{"compound": "Ca5B3O9F", "space_group": "Cm", "system": "at 6 GPa", "method": "PBEsol", "remark": "without LO-TO splitting", "highest-frequency Γ mode without LO–TO splitting [cm⁻¹]": 1368}
{"compound": "orthorhombic As2BGaIn2Sb2", "space_group": "Pmm2, orthorhombic", "system": "on the lattice of In2GaBSb2P2", "method": "PET-OMAD-S (machine-learned potential)", "remark": "doubtful: it relaxed to a cell whose proportions differ from the given one's by over 8%; without LO-TO splitting", "highest-frequency Γ mode without LO–TO splitting [cm⁻¹]": 565}
{"compound": "YAu2In", "space_group": "Fm-3m", "system": "on the lattice of ZrAu2In", "method": "HISS", "remark": "without LO-TO splitting", "highest-frequency Γ mode without LO–TO splitting [cm⁻¹]": 188}
{"compound": "C15 Cr2Nb", "system": "-0.8% uniaxial strain along [001]", "method": "PBEsol", "remark": "without LO-TO splitting", "highest-frequency Γ mode without LO–TO splitting [cm⁻¹]": 417}
{"compound": "trigonal HgPbSe3Sn", "space_group": "P3m1, trigonal", "method": "PET-MAD-S 1.6 (machine-learned potential)", "remark": "without LO-TO splitting", "highest-frequency Γ mode without LO–TO splitting [cm⁻¹]": 151}
{"compound": "orthorhombic Ga2S3", "space_group": "Fddd, orthorhombic", "experiment": "Ga2S3 (Cc): highest zone-centre phonon 411 cm⁻¹ (powder, infrared spectroscopy)", "method": "PBEsol", "remark": "without LO-TO splitting", "highest-frequency Γ mode without LO–TO splitting [cm⁻¹]": 344}
{"compound": "WC-type NNb", "method": "PBEsol", "remark": "without LO-TO splitting", "highest-frequency Γ mode without LO–TO splitting [cm⁻¹]": 548}
{"compound": "rhombohedral Al2GaP3", "space_group": "R3, rhombohedral", "method": "PET-OMat-S (machine-learned potential)", "remark": "without LO-TO splitting", "highest-frequency Γ mode without LO–TO splitting [cm⁻¹]": 426}
{"compound": "tetragonal GeSSc", "space_group": "P4/nmm, tetragonal", "method": "r2SCAN", "remark": "without LO-TO splitting", "highest-frequency Γ mode without LO–TO splitting [cm⁻¹]": 296}
{"compound": "rhombohedral Ba3Bi2Se6", "space_group": "R-3m, rhombohedral", "method": "r2SCAN+rVV10", "remark": "without LO-TO splitting", "highest-frequency Γ mode without LO–TO splitting [cm⁻¹]": 180}
{"compound": "tetragonal ordered In0.75Al0.25P", "space_group": "I-42m, tetragonal", "system": "on the lattice of In3AlAs4", "method": "HSE06", "remark": "without LO-TO splitting", "highest-frequency Γ mode without LO–TO splitting [cm⁻¹]": 355}
{"compound": "Mg2AlGa3O8", "space_group": "R-3m", "method": "r2SCAN", "remark": "without LO-TO splitting", "highest-frequency Γ mode without LO–TO splitting [cm⁻¹]": 718}
{"compound": "rhombohedral GeLiP", "space_group": "R3m, rhombohedral", "method": "LDA", "remark": "without LO-TO splitting", "highest-frequency Γ mode without LO–TO splitting [cm⁻¹]": 373}
{"compound": "orthorhombic Cd3STe2", "space_group": "Imm2, orthorhombic", "system": "-3% biaxial strain in the (001) plane, other dimensions held", "method": "r2SCAN", "remark": "without LO-TO splitting", "highest-frequency Γ mode without LO–TO splitting [cm⁻¹]": 284}
{"compound": "rhombohedral As3Ga7P3Sb", "space_group": "R3m, rhombohedral", "method": "PET-MAD-S 1.6 (machine-learned potential)", "remark": "without LO-TO splitting", "highest-frequency Γ mode without LO–TO splitting [cm⁻¹]": 376}
{"compound": "tetragonal AgAuIn2Se4", "space_group": "I-4, tetragonal", "method": "PET-OMat-S (machine-learned potential)", "remark": "without LO-TO splitting", "highest-frequency Γ mode without LO–TO splitting [cm⁻¹]": 190}
{"compound": "cubic NbO", "space_group": "Pm-3m, cubic", "system": "+0.5% uniaxial strain along [111]", "method": "PBEsol", "remark": "without LO-TO splitting", "highest-frequency Γ mode without LO–TO splitting [cm⁻¹]": 506}
{"compound": "Ga5P2As2Sb", "space_group": "R3m", "method": "GFN1-xTB (tight binding)", "remark": "without LO-TO splitting", "highest-frequency Γ mode without LO–TO splitting [cm⁻¹]": 334}
{"compound": "tetragonal Ag2BO4Sc", "space_group": "I-4, tetragonal", "system": "+1.2% shear strain between [100] and [001]", "method": "PBEsol", "remark": "without LO-TO splitting", "highest-frequency Γ mode without LO–TO splitting [cm⁻¹]": 847}
{"compound": "CrB-type ScSi", "space_group": "Cmcm, orthorhombic", "system": "at 2.5 GPa", "method": "PBEsol", "remark": "without LO-TO splitting", "highest-frequency Γ mode without LO–TO splitting [cm⁻¹]": 413}
{"compound": "tetragonal ordered In0.25Ga0.5Al0.25As", "space_group": "I-42m, tetragonal", "method": "r2SCAN", "remark": "without LO-TO splitting", "highest-frequency Γ mode without LO–TO splitting [cm⁻¹]": 366}
{"compound": "tetragonal ordered Sc0.5Al0.5N", "space_group": "P-4m2, tetragonal", "system": "at 8 GPa", "method": "PBEsol", "remark": "without LO-TO splitting", "highest-frequency Γ mode without LO–TO splitting [cm⁻¹]": 687}
{"compound": "Mg2Pd2Al", "space_group": "Immm", "system": "+1.5% uniaxial strain along [001]", "method": "EAM (force field)", "remark": "doubtful: it relaxed to a cell whose proportions differ from the given one's by over 8%; without LO-TO splitting", "highest-frequency Γ mode without LO–TO splitting [cm⁻¹]": 299}
{"compound": "tetragonal Au2Si2Y", "space_group": "I4/mmm, tetragonal", "system": "+6.75% shear strain between [110] and [001]", "method": "PET-MAD-S 1.6 (machine-learned potential)", "remark": "without LO-TO splitting", "highest-frequency Γ mode without LO–TO splitting [cm⁻¹]": 497}
{"compound": "cubic Co3NPt", "space_group": "Pm-3m, cubic", "system": "-2% biaxial strain in the (001) plane", "method": "r2SCAN", "remark": "without LO-TO splitting", "highest-frequency Γ mode without LO–TO splitting [cm⁻¹]": 683}
{"compound": "thortveitite (O7Sc2Si2)", "system": "+3% biaxial strain in the (100) plane, other dimensions held", "method": "PBEsol", "remark": "without LO-TO splitting", "highest-frequency Γ mode without LO–TO splitting [cm⁻¹]": 1089}
{"compound": "trigonal BaGa2Pd2Y", "space_group": "P-3m1, trigonal", "method": "PBEsol", "remark": "without LO-TO splitting", "highest-frequency Γ mode without LO–TO splitting [cm⁻¹]": 192}
{"compound": "rhombohedral NiSi4Ti", "space_group": "R-3m, rhombohedral", "method": "PET-OMat-S (machine-learned potential)", "remark": "without LO-TO splitting", "highest-frequency Γ mode without LO–TO splitting [cm⁻¹]": 392}
{"compound": "orthorhombic Al2B4N3P3", "space_group": "C222, orthorhombic", "method": "r2SCAN", "remark": "without LO-TO splitting", "highest-frequency Γ mode without LO–TO splitting [cm⁻¹]": 903}
{"compound": "K2PbGeBr6", "space_group": "R3", "system": "at 1.5 GPa", "method": "PBEsol", "remark": "without LO-TO splitting", "highest-frequency Γ mode without LO–TO splitting [cm⁻¹]": 165}
{"compound": "WRh", "space_group": "Pmma", "method": "PET-OMAD-S (machine-learned potential)", "remark": "without LO-TO splitting", "highest-frequency Γ mode without LO–TO splitting [cm⁻¹]": 209}
{"compound": "C", "space_group": "Fd-3m", "system": "+4.5% shear strain between [110] and [001]", "experiment": "unstrained C (diamond, Fd-3m): highest zone-centre phonon 1332 cm⁻¹ (single crystal, Raman)", "method": "r2SCAN", "remark": "without LO-TO splitting", "highest-frequency Γ mode without LO–TO splitting [cm⁻¹]": 1384}